Simulation summary

- WTaHfC (P-6m2, no. 187): vdW-DF2 calculated bandgap energy 0.00 eV
- hexagonal GST225 (P-3m1, no. 164), ε_biax = -0.8% in the (0001) plane: LDA calculated bandgap energy 0.35 eV [expt.: unstrained Ge2Sb2Te5 (hexagonal, P-3m1): optical gap 0.5 eV]
- Pd2CoSi6 (P-3m1, no. 164): GGA-PBE calculated bandgap energy 0.00 eV
- PdIr2 (I4/mmm, no. 139), ε_biax = +0.8% in the (001) plane: GGA-PBEsol calculated bandgap energy 0.00 eV
- Zn2GeSiN4 (Pc), +3% biaxial strain in the (010) plane: HSE06@PBE calculated bandgap energy 3.69 eV
- wurtzite indium mononitride (P6_3mc, no. 186): HSE06 calculated bandgap energy 0.73 eV [expt.: band gap 0.7 eV (wurtzite, 298 K, approximate)]
- HfMoO5 (I4mm): r²SCAN calculated bandgap energy 1.32 eV
- YCs2AsSe (P-6m2, no. 187), under uniaxial strain of +2.4% in the [11-20] direction: GGA-PBE calculated bandgap energy 0.00 eV
- rock-salt stannous sulfide (Fm-3m, no. 225): rev-vdW-DF2 calculated bandgap energy 0.35 eV [expt.: SnS (orthorhombic, Pnma): band gap 1.08 eV]
- GaAlAsSb (P3m1), +1.6% uniaxial strain along [0001]: PBE+D3(BJ) calculated bandgap energy 0.26 eV
- Mo2SSe2Te (P3m1, no. 156), ε_biax = +1.6% in the (0001) plane: GW (G₀W₀@PBE) calculated bandgap energy 0.60 eV
- Cd2SSe (C2/m, no. 12): revPBE+D3(BJ) calculated bandgap energy 0.28 eV
- TaMoS4 (P-6m2), +1% biaxial strain in the (0001) plane: LDA calculated bandgap energy 0.00 eV
- zinc selenogallate (ZnGa2Se4) (Aem2, no. 39): HSEsol calculated bandgap energy 2.14 eV [expt.: ZnGa2Se4 (defective stannite, I-42m): band gap 2.44 eV (single crystal, 0 K, temperature-dependent optical absorption)]
- VTiNb2O8 (Cm, no. 8), ε_biax = -0.8% in the (001) plane: GGA-PBE calculated bandgap energy 0.00 eV
- BiCo (P6_3/mmc, no. 194): LAK calculated bandgap energy 0.00 eV [expt.: BiCo (phase not stated): band gap 0 eV (a metal, no gap)]
- Sc2YLaO6 (P-6m2, no. 187): WC calculated bandgap energy 3.15 eV
- MoTiLi2O6 (R-3, no. 148), in the unit cell of Li2HfMoO6: GGA-PBE calculated bandgap energy 1.58 eV
- hafnium(IV) selenide (HfSe2), sheet: GGA-PBE calculated bandgap energy 0.63 eV
- lanthanum rhodium oxide (LaRhO3) (R-3c, no. 167): LDA (VWN) calculated bandgap energy 0.57 eV [expt.: LaRhO3 (Pnma): band gap 1.6 eV]
- B3NAs2 (P3m1), on the lattice of B3NP2: GGA-PBE calculated bandgap energy 0.00 eV
- cubic gallium monoarsenide, pressure: 3 GPa: GW (G₀W₀@PBE) calculated bandgap energy 1.56 eV [expt.: GaAs (F-43m) at ambient pressure: band gap 1.42 eV (300 K, bulk)]
- ZnHgS2 (P3m1, no. 156), ε_biax = -3.6% in the (0001) plane: HSE06@PBE calculated bandgap energy 1.32 eV
- HfAgSi2 (P4/nmm): LAK calculated bandgap energy 0.00 eV